First-principles data

At the HSE06+D3 level, orthorhombic CaIn2Se4 [Fddd] shows a volume per atom of 26.3 Å^3/atom.

According to r2SCAN+rVV10, VSbO5 [P21/m] has a density ρ of 5.17 g/cm^3, an energy relative to the most stable decomposition products of 120 meV per atom and an E_coh per atom of 5.03 eV/atom.

At the r²SCAN level, tetragonal HfCo4Si2 [P42/mnm] shows a volume per atom of 12.4 Å^3/atom.

According to PBEsol, tetragonal Fe4Ni5Al10(211) [I4/m] (spin-restricted) has a surface energy σ of 2.26 J m-2.

At the HSE06 level, hexagonal Ca3MnN3 [P63/m] shows a calculated minimum direct band gap of 1.43 eV.

At the r²SCAN level, β-thorium(IV) silicate shows a volume per atom of 12.4 Å^3/atom. As measured, ThSiO4 (P21/c) has a volume of 12.34 Å³/atom (100 K, diffraction).

At the HSE06 level, tetragonal Ba24ThZr2RuO32 [P4/mmm] shows a calculated energy band gap of 2.61 eV.

At the r2SCAN+rVV10 level, orthorhombic Ba2BiRhO5 [Cmcm] shows a volume per atom of 16.1 Å^3/atom.

At the an optimally tuned hybrid (PBE-based) level, tetragonal ordered Ga0.5Al0.5Sb [I-42d] shows a tuned SR EXX fraction of 27.2 % and a position variance ⟨r²⟩ − ⟨r⟩² of the tuning Wannier function of 4.01 Å².

According to r2SCAN+rVV10, triclinic Ag4PbMg13In2Te20(112) [P1] (remark: may be polar) has a surface energy σ of 0.46 J m-2.

At the r²SCAN level, trigonal MnCoSb2(20-21) [P-3m1] shows a surface energy σ of 1.05 J m-2.

According to r²SCAN, monoclinic LiSrCaMg2AlN4(100) [P21/m] has a surface energy σ of 1.20 J m-2.

At the r²SCAN level, rhombohedral Nb2CuAl3 [R-3m] shows a density ρ of 6.06 g/cm^3, an energy relative to the most stable decomposition products of -77 meV per atom, an E_coh per atom of 5.08 eV/atom and a DOS at the Fermi level of 0.10 per eV per atom.

At the r²SCAN level, the (0001) face of trigonal cupric selenide (CuSe) [P-3m1] shows a WF of 5.54 eV.

According to r2SCAN+rVV10, the (301) surface of Zn4As2Se [I-42d] has a surface energy σ of 0.59 J m-2.

According to r²SCAN, AcRhSi3 [I4mm] has a total magnetic moment per atom of 0.00 μB/atom.

According to r2SCAN+rVV10, CaCuSb [P4/nmm] has a heat of formation of -0.73 eV/atom.

At the r²SCAN level, trigonal Na4Ta3B8 [P-3m1] shows a total magnetic moment per atom of 0.00 μB/atom.

According to HSE06, as a correction to r2SCAN, monoclinic Ba3PO2N2F(110) [C2/c] (remark: about 1.7 eV less on a face of like energy) has an ionisation energy (IE) of the most stable crystal face calculated with HSE06 of 4.03 eV and a HSE06 electron affinity of -0.20 eV.

According to r2SCAN+U+rVV10, the (012) surface of CuMg2O3 [P21/c] has an E_vac − E_VBM of 4.73 eV.

According to rev-vdW-DF2, TaOI2 [C2/m] has a heat of formation of -1.36 eV/atom.

At the r²SCAN level, rhombohedral W3Tc7CoSi5 [R3m] shows a volume per atom of 13.5 Å^3/atom.

At the an optimally tuned hybrid with spin-orbit coupling level, triclinic ordered As4Se0.5S2.5 [P1] shows a calculated energy band gap of 3.19 eV.

According to r²SCAN, tetragonal molybdenum(IV) oxide (MoO2) [I41/a] has an incompressibility of 285 GPa.

At the r²SCAN level, Pt4Si7 [R-3m] shows an energy relative to the most stable decomposition products of 22 meV per atom, an E_coh per atom of 5.52 eV/atom and a DOS at the Fermi level of 0.16 per eV per atom.

At the LDA level, hexagonal KRh6As4 [P-6m2] shows a shear modulus of 76 GPa and a Young's modulus of 201 GPa.

At the HSE06 level, Sc2HfO5 [C2/c] shows a calculated minimum direct band gap of 5.95 eV.

According to r2SCAN+rVV10, zinc-blende calcium monotelluride (spin-restricted) has a density ρ of 3.18 g/cm^3 and an E_coh per atom of 3.95 eV/atom. Experiment gives CaTe (B1, Fm-3m) a density of 4.33 g/cm³. Experiment gives CaTe (Fm-3m) a cohesive energy of 662 kJ/mol (heats of formation).

At the r2SCAN+rVV10 level, La2MgSnO6 [P21/c] shows a total magnetic moment per atom of 0.00 μB/atom.

At the r²SCAN level, orthorhombic Lu2BeO4 [Pnma] shows a density ρ of 8.14 g/cm^3, an energy relative to the most stable decomposition products of 42 meV per atom and an E_coh per atom of 6.97 eV/atom.

At the r²SCAN level, orthorhombic barium tetraborate (BaB4O7) [Pnma] shows a total magnetic moment per atom of 0.00 μB/atom.

According to r2SCAN+U, orthorhombic MnTi3O8 [Cmmm] has a volume per atom of 10.2 Å^3/atom.